{"formula": "PdCaF4", "sg": "I4/mcm", "xc": "HSE06", "calculated band gap Eg [eV]": 3.43}
{"formula": "Ni7Bi16SrO48", "sg": "C2/m", "xc": "r2SCAN+U", "cell volume per atom [A^3/atom]": 12.9}
{"formula": "PdNbB", "sg": "Cmcm", "case": "(010)-oriented surface", "xc": "r²SCAN", "surface energy γ [J/m^2]": 2.03}
{"formula": "N8O16BiSb7F48", "sg": "Immm", "xc": "optB86b-vdW", "crystal density [g/cm^3]": 3.51, "E_hull (compound itself excluded from the hull) [meV atom⁻¹]": 0}
{"formula": "orthorhombic ZnCu2SiSe4", "xc": "PBEsol", "cell volume per atom [A^3/atom]": 20.7}
{"formula": "tetragonal GaAgS2", "case": "(101)-oriented surface", "xc": "PBEsol", "surface energy γ [J/m^2]": 0.45}
{"formula": "BiCuP2Se6", "sg": "R-3", "xc": "r2SCAN+rVV10", "cell volume per atom [A^3/atom]": 25.2, "observed": "BiCuP2Se6 (P-31c): volume = 24.57 Å³/atom (293 K, diffraction)"}
{"formula": "Ni6CaGe4", "sg": "P-6m2", "xc": "r²SCAN", "calculated band gap Eg [eV]": 0.00}
{"formula": "rutile-type CoO2", "xc": "r²SCAN", "calculated band gap Eg [eV]": 0.00}
{"formula": "Cs24Cr7MoO28", "sg": "P1", "xc": "HSE06", "crystal density [g/cm^3]": 4.75, "E_hull (compound itself excluded from the hull) [meV atom⁻¹]": 24}
{"formula": "scheelite-type ScVO4", "sg": "I41/a", "case": "neutral O vacancy, O-rich", "xc": "r2SCAN+rVV10", "formation energy E_f [eV]": 4.12}
{"formula": "Pb2TeCl2", "sg": "P-3m1", "xc": "r2SCAN+rVV10", "crystal density [g/cm^3]": 6.58, "E_hull (compound itself excluded from the hull) [meV atom⁻¹]": 58, "cohesive energy Ec [eV per atom]": 3.28}
{"formula": "scheelite-type VYO4", "case": "nickel dopant on an yttrium site", "xc": "r2SCAN, against HSE06's band edges", "position of the defect's donor level below E_CBM [eV]": 3.70, "acceptor charge transition level referenced to the VBM [eV]": 1.14, "deepest defect transition level, from the nearer of the VBM and CBM [eV]": 1.14}
{"formula": "YSe2", "sg": "Immm", "xc": "HSE06", "calculated band gap Eg [eV]": 0.90}
{"formula": "Sn2Ta", "sg": "Fddd", "case": "(001)-oriented surface", "xc": "LDA", "vacuum work function [eV]": 4.47}
{"formula": "beta-Ga2O3", "sg": "C2/m", "case": "spin-paired calculation", "xc": "r²SCAN", "cell volume per atom [A^3/atom]": 10.5, "observed": "Ga2O3 (C2/m): volume = 10.44 Å³/atom (273 K, diffraction)"}